## InGaAsSb (space group #160), lattice fixed to that of InGaPSb
DFT (PBEsol) results
remark: without LO-TO splitting
top zone-centre optical mode: 257 cm-1

## CaMnSO2 (space group P4/mmm), at 6 GPa
revTPSS results
average DOS within approximately ±0.4 eV of the Fermi level: 0.223 states/eV per atom
largest on-site spin moment: 2.364 μ_B

## Ru₂PtNi (space group #123), lattice fixed to that of Fe₂PtNi
DFT (PBEsol) results
average DOS within approximately ±0.2 eV of the Fermi level: 1.437 states/eV per atom
average electron speed at the Fermi level: 3.381 10⁵ m/s
largest on-site spin moment: 0.000 μ_B

## NbW2Al (space group Fm-3m)
DFT (PBE) results
K_0: 212 GPa

## Au₂PbS₃ (space group #9), -0.5% axial strain in the [010] direction
optB86b-vdW results
CBM effective mass: 0.36 mₑ

## La₃MnBr₃ (space group #221), ferromagnetic order
DFT (PBE) results
average volume per atom: 32.3 Å³/atom

## SnPtS₂Se₂, atomically thin sheet, biaxial strain ε_∥ = +2.4%
RPBE results
remark: doubtful: it includes the strain energy of another functional's geometry
energy relative to the unstrained structure: 3.057 meV per atom

## ordered Ge₀.₈₇₅Si₀.₁₂₅ (space group #25), (100)-plane biaxial strain: +3%, cell clamped out of plane
DFT-LDA results
remark: without LO-TO splitting
top zone-centre optical mode: 369 cm-1

## spinel Sc₂ZnO₄
DFT (PBE) results
CBM effective mass: 0.42 mₑ

## Mo₄S₃Se₄Te (space group #8), under uniaxial strain of +1.6% in the [010] direction, other dimensions fixed
GFN1-xTB (tight binding) results
hole conductivity effective mass (directional harmonic mean): 2.141 mₑ

## BaGe (space group #63)
DFT (r2SCAN) results
remark: doubtful
average electron speed at the Fermi level: 2.852 10⁵ m/s

## Na₂NiO₂ (space group #71), +2% axial strain in the [100] direction
DFT (PBEsol) results
average volume per atom: 12.3 Å³/atom
expt.: unstrained Na2NiO2 (Cmc21): volume = 11.84 Å³/atom (diffraction)

## Z phase (NbCrN), -1.2% biaxial strain parallel to (001)
LAK results
average DOS within approximately ±0.2 eV of the Fermi level: 0.350 states/eV per atom

## MnRu₃Pt₂Pd₂ (space group #47)
MACE-MPA-0 (machine-learned potential) results
remark: not the ground state
E_form: -0.01 eV per atom

## YInN2 (space group R-3m)
HSE06@PBE results
computed smallest direct gap: 2.748 eV

## HfNbGe₂ (space group #166)
DFT (r2SCAN) results
average DOS within approximately ±0.2 eV of the Fermi level: 0.538 states/eV per atom
average electron speed at the Fermi level: 4.141 10⁵ m/s

## AgLiTa₂O₆ (space group #65)
vdW-DF results
CBM effective mass: 0.43 mₑ

## SrSn₆N₈ (space group #44)
HSE06@PBE results
computed band-gap energy: 2.64 eV

## Ca₂NbSnO₆ (space group #87)
TPSS results
average DOS within approximately ±0.2 eV of the Fermi level: 0.728 states/eV per atom

## C40 VSi2 (space group P6422)
MACE-MPA-0 (machine-learned potential) results
Debye temperature (elastic): 797.1 K
expt.: Debye temperature = 665 K (calorimetric, low-temperature specific heat)

## CsKAs₂F₁₂ (space group #2)
HSE06@PBE results
computed smallest direct gap: 7.843 eV

## zinc-blende ZrC (space group #216)
DFT (PBE) results
average volume per atom: 16.5 Å³/atom
expt.: ZrC (Fm-3m): volume = 12.98 Å³/atom (298 K, diffraction)

## AuCo₄GaS₈ (space group #216)
DFT (PBE) results
K_0: 109 GPa

## TiSn₃S₄Te₄ (space group #160)
PET-OMat-S (machine-learned potential) results
VRH shear modulus G: 4.22 GPa
E_Hill: 12.12 GPa
stiffness matrix element C11: 42.88 GPa
stiffness matrix element C12: 20.44 GPa
stiffness matrix element C13: 25.30 GPa
stiffness matrix element C33: 58.75 GPa